Simulation summary

With PBEsol, we obtain for KNa2Au3BiSb (No. 160) a cell volume per atom of 25.9 Å³/atom.
Measurements on unstrained BeO (wurtzite, P63mc) find a band gap of 10.6 eV. Calculations on beta-BeO (+1.5% isotropic strain within the (110) plane) with r²SCAN0 yield a calculated minimum vertical band gap of 10.15 eV.
Calculations on Heusler HfCu2Al (Fm-3m) with PBEsol yield a min. optical phonon freq. at Γ (imag. as negative) of 141.5 cm-1, a total EPC strength λ of 0.329 and an electronic MFP λe (T = 300 K) of 8.812 nm.
Calculations on SrIn2Ag3 (No. 191) with r2SCAN yield a formation energy of -0.26 eV atom⁻¹.
With CAM-B3LYP, we obtain for Sr2LaTaO6 (No. 148) a cell volume per atom of 15.3 Å³/atom.
Calculations on InAuAs2 (No. 10) with r²SCAN+SOC yield a formation energy of -0.10 eV atom⁻¹.
Experiment gives unstrained AlN (P63mc) a volume of 10.43 Å³/atom (diffraction). With PBEsol, we obtain for w-AlN (+0.5% axial strain in the [0001] direction) a cell volume per atom of 10.5 Å³/atom.
Calculations on CsCaP (No. 129) (+1% isotropic strain within the (001) plane) with HSE06 yield a calculated Eg of 2.34 eV.